Calculated properties

Compound; Space group; System; experiment; Method; Remark; Result
Zn3MgS2Te2; R3m; on the lattice of CdZn3S2Te2; -; MVS; -; computed band gap E_g 1.50 eV
PbGe3Te4; Pm; -; -; PBEsol; doubtful: the cells may differ in a second way, such as a distortion that only some of them made, so their differences needn't come from the stated change; median of the optical transition energies 1.672 eV
Nb12Li7S24; P-1; -; -; PBEsol; -; elastic Debye temperature θ_D 396.4 K
Ni3CoTaZr; R3m; -; -; vdW-DF3-opt2; -; computed band gap E_g 0.00 eV
SnLaO2Br; Cm; -; -; PBEsol; -; "relative energy vs. I4mm ordering 26.07 meV per atom; directionally averaged hole effective mass (harmonic mean) 1.084 m0"
HfNi4Zn; F-43m; -; -; SOGGA; -; DOS within ~0.2 eV of E_F 0.682 states/eV per atom
Sc4SbTe3; P2/c; -; -; PBEsol; -; enthalpy of formation -1.13 eV/atom
Ga2Mn5Ge; I-4m2; +2% biaxial strain in the (001) plane, other dimensions held; -; HSE12s; not the ground state; magnetization M 0.00 μB per atom
Al; Pa-3; -; Al (Fm-3m): refractive index = 0.97 (at 600 nm, bulk metal); r2SCAN; -; "spectral reflectance at 589 nm 92.28 %; refractive index n (λ = 589 nm) 1.158; extinction coefficient κ (λ = 589 nm) 7.440; refractive index n (λ = 193 nm) 0.120; extinction coefficient κ (λ = 193 nm) 2.273"
Ti; Im-3m; -; volume = 17.68 Å³/atom (298 K, diffraction); PET-OMat-S (machine-learned potential); -; volume 17.2 Å³/atom
GaCd2LiTe4; I-42m; -; -; PET-OMAD-S (machine-learned potential); -; enthalpy of formation -0.48 eV/atom
Mo3Ni2O8; P63mc; -; ordered moment = 1.1 μB (hexagonal, polar honeycomb M2Mo3O8 type, single crystal, for Ni, 2 K, single-crystal neutron diffraction); SOGGA; doubtful: a label or description may not fit the structure that was computed; "DOS within ~0.4 eV of E_F 0.408 states/eV per atom; spin polarization around the Fermi energy -40.65 %; largest single-site spin moment (m_max) 1.475 Bohr magnetons"
Ga4AuSb; R-3m; -; -; HSE06; -; enthalpy of formation -0.04 eV/atom
Mg3LuAl2N3O3; C2/m; -; -; r²SCAN+D3(BJ); -; enthalpy of formation -2.22 eV/atom
Zn3CdSe2Te2; R3m; -; -; MACE-MPA-0 (machine-learned potential); -; "elastic stiffness coefficient c44 16.69 GPa; Hill-averaged Poisson ratio 0.317; aggregate compressional wave velocity V_P 3.670 km/s; isotropic aggregate V_S 1.899 km/s; elastic Debye temperature θ_D 207.7 K"
Al4NiGd2Si2; I4/mmm; -; -; PBEsol+SOC; -; magnetization M 1.55 μB per atom
Cd3Hg2Se4Te; Imm2; +1% biaxial strain in the (100) plane; -; SOGGA11; -; "E_strained − E_unstrained 0.890 meV per atom; average of the two in-plane principal stresses (tension taken as positive) 0.627 GPa"
BiGa2Ag3Se6; C2/m; -; -; r2SCAN; -; DOS within ~0.4 eV of E_F 0.102 states/eV per atom
Ru2BiO6; P-31m; +2% biaxial strain in the (0001) plane; -; OFR2; doubtful: the average over energy may be far from the value at the Fermi level itself, and can even change the other way; DOS within ~0.2 eV of E_F 0.764 states/eV per atom
Al8Ga2P4Sb5As; C2; +2% biaxial strain in the (001) plane; -; r2SCAN; -; "directionally averaged hole effective mass (harmonic mean) 0.218 m0; E_strained − E_unstrained 6.480 meV per atom; average of the two in-plane principal stresses (tension taken as positive) 2.057 GPa"
Ba3OsSb2O6; P-3m1; -; -; CHGNet 0.3.0 (machine-learned potential); -; softest optical mode frequency at q = 0 (negative if unstable) -67.92 1/cm
Al3In4N2As5; R3m; -; -; LDA; doubtful: it includes the strain energy of another functional's geometry; enthalpy of formation -0.25 eV/atom
L12 AgPt3; Pm-3m; +1% uniaxial strain along [110], other dimensions held; -; PBEsol; doubtful; DOS within ~0.2 eV of E_F 0.929 states/eV per atom
Ni3IrY4; I4/mmm; -; -; SevenNet-l3i5 (machine-learned potential); -; enthalpy of formation -0.52 eV/atom